Calculated properties

When Ti12CO3N2 (Cmm2, no. 35) (at 2.5 GPa) is calculated with PBEsol, the calculated band gap Eg is 0.00 eV.

When Ca2MgAg4Ga3 (P-4m2, no. 115) is calculated with HSE12+SOC, the calculated band gap Eg is 0.00 eV.

We ran HSE06+D3 on C10H7I2NO3S (P-1, no. 2) and found that its calculated band gap Eg is 3.39 eV.

When Ba2BiNbO6 (C2/m, no. 12) is calculated with MGGAC, the calculated band gap Eg is 2.29 eV. In the lab, Ba2BiNbO6 (double perovskite, R-3) shows a band gap of 2.8 eV (film, 300 K, UV-vis-NIR absorption).

We ran MGGAC on EuOBr (europium(III) oxybromide) (P4/nmm, no. 129) (under uniaxial strain of +1.6% in the [001] direction) and found that its calculated band gap Eg is 0.35 eV.

When TiZnMg2 (P4/mmm) is calculated with TM, the calculated band gap Eg is 0.00 eV.

When NiCuAl (Imma, no. 74) (at 1.5 GPa) is calculated with HSE06, the calculated band gap Eg is 0.00 eV.

We ran revPBE0 on BaSrZr2As4O16 (C2/m, no. 12) ([010], [001] shear strain component = +2.4%) and found that its calculated band gap Eg is 6.32 eV.

When ScAl2 (P6/mmm, no. 191) is calculated with HSE06, the calculated band gap Eg is 0.00 eV. Experimentally, ScAl2 (C15 (Cu2Mg type), Fd-3m) has a band gap of 0 eV (a metal, no gap).

When PuSe (plutonium selenide) (Pm-3m, no. 221) is calculated with PBEsol+SOC, the calculated band gap Eg is 0.00 eV.

When Ga2TeSe (P63mc, no. 186) (+1.6% isotropic strain within the (0001) plane) is calculated with r²SCAN+D3(BJ), the calculated band gap Eg is 0.67 eV. Experiment gives GaTe0.5Se0.5 (alloy, monoclinic, C2/m) a band gap of 1.8 eV (nanostructure, photoluminescence).

We ran HSE06 on SrZrTeO6 (P312, no. 149) and found that its calculated band gap Eg is 4.64 eV.